Calculated properties

We ran r2SCAN meta-GGA on Ca2HfSe4 (I-42d) and found that its formation energy from the elements is -1.8 eV/atom.

When rhombohedral CuHf2PS6 (No. 146) is calculated with r²SCAN+rVV10, the total magnetic moment per atom is 0.0 μB per atom.

When orthorhombic TaNiAl (No. 62) is calculated with r2SCAN meta-GGA, the atomic volume is 14 Å3/atom.

We ran r2SCAN meta-GGA on hexagonal TmCd2 (No. 191) (remark: 4f moments left out) and found that its total magnetic moment per atom is 0.0 μB per atom.

When orthorhombic TiCrBN (No. 63) is calculated with r2SCAN meta-GGA, the mass density is 5.85 g/cc, the cohesive energy (E_coh) is 6.01 eV/atom and the total DOS at the Fermi energy is 0.28 per eV per atom.

We ran r2SCAN meta-GGA on tetragonal Sr2MnSbO6 (No. 87) and found that its highest magnetic moment on any atom is 3.25 μB, its magnetisation μ0M is 0.37 T and its energy by which FM order is favored over the best competing order is 7 meV per magnetic atom.

When KSrAs (P4/nmm) is calculated with r²SCAN+rVV10, the computed bandgap energy is 1.3 eV.

We ran r²SCAN+U on rhombohedral Li2MnTeO6 (No. 146) and found that its atomic volume is 10 Å3/atom.

We ran r2SCAN meta-GGA on tetragonal SrFeH8 (No. 129) and found that its atomic volume is 8 Å3/atom.

When hexagonal VIrAl (No. 194) is calculated with DFT (PBE), the atomic volume is 14 Å3/atom.

We ran DFT (PBE) on orthorhombic ScSnS2Cl (No. 62) and found that its formation energy from the elements is -1.4 eV/atom.

When Li3MnCl6 (C2/m) is calculated with r²SCAN+U, the mass density is 2.36 g/cc and the energy relative to the most stable decomposition products is 44 meV per atom.

We ran r²SCAN+U+rVV10 on orthorhombic RbTiCl3 (No. 63) and found that its total magnetic moment per atom is 0.0 μB per atom.

We ran HSE06 hybrid DFT on CsLi3Cd2Se4 (Imm2) and found that its computed bandgap energy is 2.6 eV.

We ran r2SCAN meta-GGA on CuVO2 (P63/mmc) (remark: the magnetic order is undecided) and found that its highest magnetic moment on any atom is 1.47 μB and its magnetisation μ0M is 0.00 T.

When cubic LiMnCoNi (No. 216) is calculated with DFT (PBE), the highest magnetic moment on any atom is 2.41 μB, the magnetisation μ0M is 0.86 T, the absolute spin polarisation at the Fermi level is 73 % and the energy by which FM order is favored over the best competing order is 20 meV per magnetic atom.

When Rb2Np3O10 (I4/mmm) is calculated with r2SCAN meta-GGA, the atomic volume is 15 Å3/atom.

When Cs2Si2S5 (C2) is calculated with HSE06 hybrid DFT, the computed minimum direct energy gap is 4.41 eV.

When orthorhombic Pt2Te3 (No. 59) is calculated with optB86b-vdW, the atomic volume is 28 Å3/atom. Experimentally, Pt2Te3 (R-3m) has a volume of 23.54 Å³/atom (diffraction).

When trigonal Cs2HfF6 (No. 164) is calculated with r2SCAN meta-GGA, the atomic volume is 20 Å3/atom. In the lab, it shows a volume of 19.65 Å³/atom (diffraction).

When tetragonal SrBiI (No. 129) is calculated with r2SCAN meta-GGA, the formation energy from the elements is -1.4 eV/atom.

When orthorhombic Li2AuBi (No. 63) is calculated with HSE06 hybrid DFT, the computed bandgap energy is 0.0 eV.

We ran PBEsol+DMFT at 600 K, paramagnetic on monoclinic MnB2O4 (No. 4) (double counting: following, kelvin: 600) and found that its Eg (DMFT, paramagnetic) is 6.2 eV, its max. long-lived local moment mz (DMFT, PM phase) is 4.9 μB and its highest DMFT-calculated instantaneous local moment along the quantization axis is 4.89 μB.

When LaRhAsO (P4/nmm) is calculated with r2SCAN meta-GGA (remark: the magnetic order is undecided), the total magnetic moment per atom is 0.0 μB per atom.

When monoclinic RbTl3Te4 (No. 12) is calculated with DFT (PBEsol), the mass density is 7.61 g/cc and the total DOS at the Fermi energy is 0.32 per eV per atom.

When rhombohedral Mn4Ni4PtCd (No. 166) is calculated with r2SCAN meta-GGA, the mass density is 9.41 g/cc, the energy relative to the most stable decomposition products is 68 meV per atom, the cohesive energy (E_coh) is 4.11 eV/atom and the total DOS at the Fermi energy is 0.45 per eV per atom.

We ran r2SCAN meta-GGA on cubic Li2CoS2 (No. 216) and found that its formation energy from the elements is -1.1 eV/atom.

When scheelite-type PbMoO4 is calculated with HSE06 hybrid DFT, the computed minimum direct energy gap is 3.76 eV.

When orthorhombic YZrTa2N4 (No. 58) is calculated with the learned potential PET-MAD, at its own relaxed structure and not DFT's, the V_atom (MLIP) is 11.73 Å3/atom, the ML-potential formation energy E_form is -1.586 eV/atom and the energy above competing phases from a machine-learned potential is 42 meV per atom.

We ran r²SCANh on monoclinic LiCuBeS2 (No. 12) and found that its atomic volume is 15 Å3/atom.

We ran DFT (PBE) on cubic Mg3Ag4Sn5 (No. 215) and found that its mass density is 6.30 g/cc, its cohesive energy (E_coh) is 2.65 eV/atom and its total DOS at the Fermi energy is 0.34 per eV per atom.

We ran r²SCAN+rVV10 on orthorhombic FeSbO4 (No. 30) and found that its maximal altermagnetic spin-splitting energy is 0.19 eV, its mean altermagnetic spin-splitting energy ⟨ΔE⟩ is 0.040 eV and its energy of the lowest non-altermagnetic order relative to the lowest altermagnetic order is 3.3 meV per magnetic atom.